Calculated properties

According to hybrid DFT (HSE06), the point defect Cl_S (site 2 of 10) in CuInS5Zn3 (P1) (with 5% chlorine) has a theoretical largest gap near E_F of 0.960 eV, a theoretical energy gap between occupied and unoccupied states of 0.701 eV, a total spin moment per cell of 1 μB and a maximum atom-resolved spin moment of 0.272 μB.
According to hybrid DFT (HSE06), the point defect Se_In in epsilon-indium sulfide (with 25% selenium) has a theoretical largest gap near E_F of 1.448 eV and a theoretical energy gap between occupied and unoccupied states of 0.000 eV. Measurements on undoped In2S3 (I41/amd) find a band gap of 2.12 eV (powder, optical characterisation).